Computed values

When a (0001) film of Mg3Sn (about 13 Å thick) is calculated with GGA-PBE, the calculated band gap is 0.00 eV.

When beta-GaAlO₃(100) (17.7 Å thick layer) is calculated with DFT-LDA, the calculated band gap is 2.85 eV. When GaAlO3 (alloy, R-3c) is measured, the band gap is 6.45 eV (film, XPS energy-loss onset).

We ran HSE on zinc-blende ZnO and found that its calculated band gap is 2.30 eV. In experiments on it, the band gap is 3.27 eV (zinc blende).

When a two-dimensional structure of Ga₆Te₃SeS₂ is calculated with GGA-PBEsol, the calculated band gap is 0.96 eV.

When trigonal AlGaN₂ [P3m1, trigonal] is calculated with HSE06@PBE, the calculated band gap is 4.29 eV.

We ran HSEsol on the (11-20) surface of CdHgSeTe [P3m1] (9.1 Å film) and found that its calculated band gap is 1.75 eV.

We ran HSE06@PBE on cubic zirconia and found that its calculated band gap is 5.42 eV. In experiments on it, the band gap is 5.8 eV (cubic fluorite, indirect).

We ran TPSS on hexagonal lanthanum oxide(0001) [P3̄m1, trigonal] (6.2 Å thick layer) and found that its calculated band gap is 4.00 eV. When bulk La2O3 (hexagonal, P-3m1) is measured, the band gap is 5.8 eV.

When orthorhombic Co₂RuV₃Si₃(100) [Imm2, orthorhombic] (3.9 Å thick layer) is calculated with GGA-PBEsol, the calculated band gap is 0.00 eV.

We ran r²SCAN on NaCl-type strontium sulfide(110) (16.9 Å thick layer) and found that its calculated band gap is 2.48 eV. Experimentally, bulk SrS (Fm-3m) has a band gap of 4.1 eV (298 K).

We ran GGA-PBE on rhombohedral Al₅PAs₄(112̄0) [R3m, rhombohedral] (8.0 Å thick layer) and found that its calculated band gap is 1.20 eV.

We ran HSE06@PBE on the (101) surface of tetragonal bismuth oxyselenide (Bi₂O₂Se) [I4/mmm, tetragonal] (3.7 Å thick layer) and found that its calculated band gap is 2.43 eV.

When the (100) surface of FeB-type HfSi [Pnma] (10.4 Å film) is calculated with optB88-vdW, the calculated band gap is 0.00 eV.

We ran PBE0 on Sc2InAlGaN5 [Cm] and found that its calculated band gap is 3.69 eV.

When a two-dimensional structure of trigonal nickel gallium sulfide (NiGa₂S₄) [P3̄m1, trigonal] (1 layer thick) is calculated with vdW-DF-cx (remark: not the ground state; doubtful: the cell isn't fully relaxed), the calculated band gap is 0.00 eV. Measurements on bulk NiGa2S4 (P-3m1) find a band gap of 1.6 eV (0 K, indirect absorption edge against temperature).

When trigonal TiHf₂CN₂(101̄0) [P3̄m1, trigonal] (8.3 Å thick layer) is calculated with GGA-PBE, the calculated band gap is 0.00 eV.

We ran r2SCAN0+D4 on tetragonal Na₃K₂Cl₅(100) [I4/mmm, tetragonal] (8.4 Å thick layer) and found that its calculated band gap is 6.76 eV.

When a two-dimensional structure of rhombohedral indium monoselenide (InSe) [R3m, rhombohedral] (1 layer thick) is calculated with PBE+D3, the calculated band gap is 1.67 eV. Experiment gives InSe (R3m) a band gap of 1.48 eV (nanostructure, 5 layers, 300 K, Photoluminescence).

We ran HSE06@PBE on monoclinic ZrHf₂S₄Te₂ [C2/m, monoclinic] and found that its calculated band gap is 0.83 eV.

When a two-dimensional structure of monoclinic SnSSe [Pm, monoclinic] (2-layer slab) is calculated with HSE06@PBE, the calculated band gap is 1.47 eV. In experiments on SnSSe (alloy, P-3m1), the band gap is 1.59 eV (nanostructure, diffuse reflectance).

We ran GGA-PBEsol on cubic diiridium phosphide (Ir₂P) [Fm3̄m, cubic] and found that its calculated band gap is 0.00 eV.

We ran rSCAN on C [Fd-3m] and found that its calculated band gap is 4.39 eV. Experiment gives it a band gap of 5.5 eV (diamond).

We ran HSE06+D3(BJ) on tetragonal ZrGeTe(100) [P4/nmm, tetragonal] (5.8 Å thick layer) (remark: doubtful: the step to a band edge, which was taken from another method's bands, may not hold here) and found that its calculated band gap is 0.00 eV. Measurements on bulk ZrGeTe (tetragonal ZrSiS-type (PbFCl-type), P4/nmm) find a band gap of 0 eV (metallic, no gap).

We ran HSE06@PBE on 2H-aluminum phosphide(112̄0) (13.5 Å thick layer) and found that its calculated band gap is 2.49 eV. When bulk AlP (zincblende, F-43m) is measured, the band gap is 2.43 eV (300 K, indirect).

When WMo2VS6O2 [Cm] is calculated with rVV10, the calculated band gap is 0.00 eV.

When the (010) surface of alpha-PbF2 [Pnma] (7.7 Å film) is calculated with HSE06@PBE, the calculated band gap is 5.73 eV. Measurements on bulk PbF2 (cubic, Fm-3m) find a band gap of 5.0 eV.

When the (11-20) surface of Nb2CN [R-3m] (7.9 Å film) is calculated with r²SCAN, the calculated band gap is 0.00 eV.

When B2 HgCa is calculated with DFT-LDA, the calculated band gap is 0.00 eV. As measured, HgCa (Pm-3m) has a band gap of 0 eV (B2 (CsCl type), a metal, no gap).

When monoclinic IrRu(100) [C2/m, monoclinic] (13.2 Å thick layer) is calculated with revPBE, the calculated band gap is 0.00 eV.

We ran PBE+D3 on monoclinic CuLi₂TeS₃I [Cm, monoclinic] and found that its calculated band gap is 1.17 eV.

When the (0001) surface of Zr3C2 [R-3c] (8.0 Å film) is calculated with vdW-DF-C09, the calculated band gap is 0.00 eV.

When a thin film exposing the (001) face of gold (Au) (thickness t ≈ 10 Å) is calculated with GGA-PBE, the calculated band gap is 0.00 eV.